[TASK] LiSnBr3, neutral Li vacancy in a sheet, 20-atom cell: calculated largest spacing between adjacent energy levels near the Fermi level = 2.775 eV, calculated ε(lowest unoccupied) − ε(highest occupied) = 0.280 eV
[GW (G0W0@r²SCAN)] MgB4 in No. 62, Co_{B} center (4-fold site), 1 of 32 replaced: calculated largest spacing between adjacent energy levels near the Fermi level = 0.728 eV, calculated ε(lowest unoccupied) − ε(highest occupied) = 0.728 eV
[HSE06] BeLa3AlS7 in P63, Sn substituting for Al, 1 in 4: calculated largest spacing between adjacent energy levels near the Fermi level = 1.248 eV, calculated ε(lowest unoccupied) − ε(highest occupied) = 0.619 eV, M_tot per cell = 1 μ_B, maximum atom-resolved spin moment = 0.239 μ_B
[r²SCAN+D3(BJ)-ATM] Cu2CdSiS2Se2 in No. 5, Bi_{Cd} center, 1 of 4 replaced (remark: doubtful: the moment doesn't fit the electron count, so bands are partly filled on this k-mesh): calculated largest spacing between adjacent energy levels near the Fermi level = 0.389 eV, calculated ε(lowest unoccupied) − ε(highest occupied) = 0.000 eV
[HSE12] InAl3P4 in No. 7, v_{In}× center, calculated in a cell of 32 atoms (remark: doubtful: the cell, or its vacuum, may be too small for this result): calculated largest spacing between adjacent energy levels near the Fermi level = 1.419 eV, calculated ε(lowest unoccupied) − ε(highest occupied) = 1.308 eV, M_tot per cell = 1 μ_B, maximum atom-resolved spin moment = 0.337 μ_B
[LDA] Sr2SeBr2, 2D sheet: calculated largest spacing between adjacent energy levels near the Fermi level = 3.359 eV, calculated ε(lowest unoccupied) − ε(highest occupied) = 3.359 eV
[HSE06] Ag2CdSnSTe3 in No. 8, Zn_{Cd} center, 1 of 4 replaced (remark: doubtful): calculated largest spacing between adjacent energy levels near the Fermi level = 0.593 eV
[PBEsol] Al7P2As5 in No. 119, Be_{Al} center (site 2 of 4), 1 of 14 replaced: calculated largest spacing between adjacent energy levels near the Fermi level = 1.146 eV, calculated ε(lowest unoccupied) − ε(highest occupied) = 0.000 eV
[HSE06] Zn4S3Se in P63mc: calculated largest spacing between adjacent energy levels near the Fermi level = 2.732 eV, calculated ε(lowest unoccupied) − ε(highest occupied) = 2.732 eV
[r²SCAN+rVV10] Ga5AlP4As2 in No. 6, Pb_{Ga} center (site 3 of 5), doped with 10% lead: calculated largest spacing between adjacent energy levels near the Fermi level = 0.575 eV, calculated ε(lowest unoccupied) − ε(highest occupied) = 0.000 eV
[GW (G0W0@r²SCAN)] Sr3VN3 in No. 63: calculated largest spacing between adjacent energy levels near the Fermi level = 1.352 eV, calculated ε(lowest unoccupied) − ε(highest occupied) = 1.352 eV
[RS-DDH] GaAl3P3As in No. 38, Ga_{As}× center, calculated in a cell of 32 atoms (remark: doubtful: the moment doesn't fit the electron count, so bands are partly filled on this k-mesh): calculated largest spacing between adjacent energy levels near the Fermi level = 0.432 eV, calculated ε(lowest unoccupied) − ε(highest occupied) = 0.000 eV, M_tot per cell = 1 μ_B, maximum atom-resolved spin moment = 0.186 μ_B
[PBEsol] MgBiO3 in R3, Li substituting for Mg (site 1 of 2), 1 in 8 (remark: doubtful: the moment doesn't fit the electron count, so bands are partly filled on this k-mesh): calculated largest spacing between adjacent energy levels near the Fermi level = 0.840 eV, calculated ε(lowest unoccupied) − ε(highest occupied) = 0.000 eV
[r²SCAN+D3(BJ)] CdZn7Te8 in No. 156, v_{Te}× center (site 8 of 8), calculated in a cell of 48 atoms: calculated largest spacing between adjacent energy levels near the Fermi level = 1.484 eV, calculated ε(lowest unoccupied) − ε(highest occupied) = 1.484 eV
[HSE12] Sn6SiO8 in No. 119, Pt_{Sn} center, 1 of 12 replaced (remark: doubtful): calculated largest spacing between adjacent energy levels near the Fermi level = 1.031 eV
[B1WC] RbSc5Te8 in C2/m, neutral Te vacancy (site 1 of 4), 28-atom cell (remark: doubtful: the k-mesh, or the interpolation on it, may be too coarse): calculated largest spacing between adjacent energy levels near the Fermi level = 0.617 eV, M_tot per cell = 2 μ_B, maximum atom-resolved spin moment = 0.198 μ_B
[DD-RSH-CAM] MgCdZn2Te4 in No. 156, Se_{Te} center (next to 4 Zn), 1 of 16 replaced: calculated largest spacing between adjacent energy levels near the Fermi level = 2.169 eV, calculated ε(lowest unoccupied) − ε(highest occupied) = 2.169 eV
[GW (G0W0@r²SCAN)] CaAl2O4 in No. 11, Cd_{Ca} center, 1 of 4 replaced: calculated largest spacing between adjacent energy levels near the Fermi level = 6.386 eV, calculated ε(lowest unoccupied) − ε(highest occupied) = 6.386 eV
[r²SCAN+rVV10] ilmenite-type ZnSnO3 in R-3, Co substituting for Zn, 1 in 8: calculated largest spacing between adjacent energy levels near the Fermi level = 0.832 eV, calculated ε(lowest unoccupied) − ε(highest occupied) = 0.609 eV [experiment: undoped ZnSnO3 (R-3): optical gap = 3.7 eV (at an unstated temperature, by optical absorption)]
[r2SCAN] Ca5CoO6 in No. 12, N_{O} center (site 2 of 2), 1 of 18 replaced: calculated largest spacing between adjacent energy levels near the Fermi level = 1.381 eV, calculated ε(lowest unoccupied) − ε(highest occupied) = 1.381 eV
[HSE06] ZnInF5 in No. 15, Se_{F} center (site 1 of 3), 1 of 20 replaced: calculated largest spacing between adjacent energy levels near the Fermi level = 2.485 eV, calculated ε(lowest unoccupied) − ε(highest occupied) = 2.485 eV, M_tot per cell = 1 μ_B, maximum atom-resolved spin moment = 0.642 μ_B
[HSE06@PBE] HfGeO4 in No. 15, O_{i}× center, calculated in a cell of 24 atoms: calculated largest spacing between adjacent energy levels near the Fermi level = 6.186 eV, calculated ε(lowest unoccupied) − ε(highest occupied) = 6.186 eV
[HSE06] SnGe2Si9 in No. 8, Mg_{Sn} center, 1 of 4 replaced: calculated largest spacing between adjacent energy levels near the Fermi level = 0.463 eV, calculated ε(lowest unoccupied) − ε(highest occupied) = 0.463 eV
[PBEsol0] In2SnTe in No. 122 (remark: doubtful): calculated largest spacing between adjacent energy levels near the Fermi level = 0.659 eV, calculated ε(lowest unoccupied) − ε(highest occupied) = 0.659 eV